At the HISS level, Sb4Te4SeS (P2/m) shows a calculated smallest direct gap of 0.549 eV.

At the HSE06 level, Na4OCl2 (I4/mmm) shows a calculated smallest direct gap of 3.476 eV.

According to r2SCAN, Sr2Ge (Fm-3m) (-0.5% uniaxial strain along [111]) has a calculated smallest direct gap of 0.540 eV.

At the r2SCAN level, AlGa3As2Sb2 (Pmm2) shows a calculated smallest direct gap of 0.496 eV.

At the mBJ level, Lu2OSeF2 (R-3m) shows a calculated smallest direct gap of 4.424 eV.

According to DD-r²SCANH, Hg2SiSeS3 (P1) has a calculated smallest direct gap of 2.348 eV.

At the LDA level, KCsGeCl6 (F-43m) shows a calculated smallest direct gap of 2.069 eV.

At the HSE06 level, GaYN2 (P-4m2) (+1% uniaxial strain along [100], other dimensions held) shows a calculated smallest direct gap of 2.832 eV.

At the PBE0 level, RbNaAuBi (Ama2) shows a calculated smallest direct gap of 1.728 eV.

Measurements on unstrained V2Ba3O8 (R-3m) find an optical gap of 3.57 eV (powder, diffuse reflectance edge). At the vdW-DF level, gurimite (V2Ba3O8) (+1.5% uniaxial strain along [1-100], other dimensions held) shows a calculated smallest direct gap of 3.973 eV.

Experiment gives ZnTe (P63mc) a band gap of 2.3 eV (nanostructure, micro-photoluminescence of single nanowires at room temperature). According to r2SCAN, wurtzite ZnTe (+1.5% uniaxial strain along [0001]) has a calculated smallest direct gap of 1.723 eV.

When unstrained K2ThCu2S4 (C2/m) is measured, the band gap is 2.17 eV (optical measurement). At the PBEsol level, K2ThCu2S4 (C2/m) (+1.5% biaxial strain in the (100) plane) shows a calculated smallest direct gap of 1.083 eV.